DFT results

- rhombohedral Mg$_{3}$N$_{2}$ (trimagnesium dinitride) (#167), -1% strain applied along the [0001] axis: mBJ calculated band gap 2.54 eV; vs experimental value: unstrained Mg3N2 (anti-bixbyite, Ia-3): band gap = 2.8 eV
- monoclinic KZrSbO$_{5}$ (#15), using the KZrPO$_{5}$ cell parameters: PBEsol calculated band gap 1.95 eV
- cubic diamond (carbon): HSE06 calculated band gap 5.37 eV; vs experimental value: band gap = 5.48 eV (diamond, 298 K)
- tetragonal Ta$_{2}$WMo$_{2}$ (#107): mBEEF calculated band gap 0.00 eV
- TlIn4IBr4 (Imm2): DD-r2SCANH calculated band gap 1.75 eV
- tetragonal ordered In$_{0.25}$Al$_{0.75}$P (#121): r²SCAN calculated band gap 2.01 eV
- hexagonal RbY$_{2}$InS$_{4}$ (#187), (11$\bar{2}$0) biaxial strain, ε = +2%: HSE06 calculated band gap 2.40 eV
- rhombohedral Bi (R-3m), +3% uniaxial strain along [1-100], other dimensions held: HSE12s calculated band gap 0.00 eV; vs experimental value: unstrained Bi (R-3m): smallest direct gap = 0.01 eV (semimetal, gap at L point, approximate)
- B3Al2N3P2 (R3m): r2SCAN+SOC calculated band gap 0.00 eV
- orthorhombic BaLa$_{2}$Zn$_{2}$ (#65): HSE06 calculated band gap 0.00 eV
- hexagonal RbCdCl$_{3}$ (rubidium cadmium trichloride) (#194): HSE06 calculated band gap 4.92 eV
- trigonal TlCdRhCl$_{6}$ (#149), (10$\bar{1}$0) biaxial strain, ε = -0.5%: HISS+SOC calculated band gap 3.84 eV
- trigonal K$_{2}$Sn$_{2}$PSb (#156): HSE12 calculated band gap 0.83 eV
- orthorhombic Mo$_{2}$Al$_{3}$ (#43), using the Nb$_{2}$Al$_{3}$ cell parameters: PBEsol calculated band gap 0.00 eV
- trigonal Mg$_{5}$ZnO$_{6}$ (#157): HSE06 calculated band gap 4.61 eV
- Ag2ZrCl6 (R-3), +2% biaxial strain in the (0001) plane: HSE06+D3(BJ) calculated band gap 4.09 eV
- tetragonal Li$_{3}$Zn (#123): HSE12 (remark: doubtful: it relaxed to a cell whose proportions differ from the given one's by over 8%) calculated band gap 0.00 eV
- chalcopyrite magnesium silicon diphosphide, -1.5% strain applied along the [001] axis: HSE06 calculated band gap 1.92 eV; vs experimental value: unstrained MgSiP2 (I-42d): band gap = 2.2 eV
- trigonal ZrNbMo$_{4}$ (#164): rev-vdW-DF2 calculated band gap 0.00 eV
- Ba2LaRuO6 (R-3), +2% uniaxial strain along [0001]: B1WC (remark: not the ground state) calculated band gap 1.89 eV
- Cd7S2Se3Te2 (R3m): HSE06 calculated band gap 0.79 eV
- rhombohedral PtNi$_{2}$Si$_{4}$ (#166), pressure: 3 GPa: HSEsol calculated band gap 0.00 eV
- SrTiO3 (R3c): HSE06 calculated band gap 3.63 eV; vs experimental value: SrTiO3 (Pm-3m): band gap = 3.2 eV (powder, photoelectrochemical photocurrent spectrum)
- tetragonal Al$_{2}$LaPtGa (#107): mBEEF calculated band gap 0.00 eV